How well do first-principles methods describe SmN (Fm-3m)?

Lattice constant a. Calculations give 4.958 Å with DFT (PBEsol). Measurements give 5.028 Å (diffraction), 5.046 Å (NaCl type), 5.035 Å (powder) and 5.048 Å (NaCl type).

Volume. Calculations give 15.24 Å³/atom with DFT (PBEsol), 16.22 Å³/atom with DFT (r2SCAN), 16.31 Å³/atom with MACE-MPA-0 (machine-learned potential), 16 Å³/atom with r²SCAN+rVV10 and 16.28 Å³/atom with DFT (PBE). In the lab it is 16.08 Å³/atom (diffraction) and 15.89 Å³/atom (diffraction).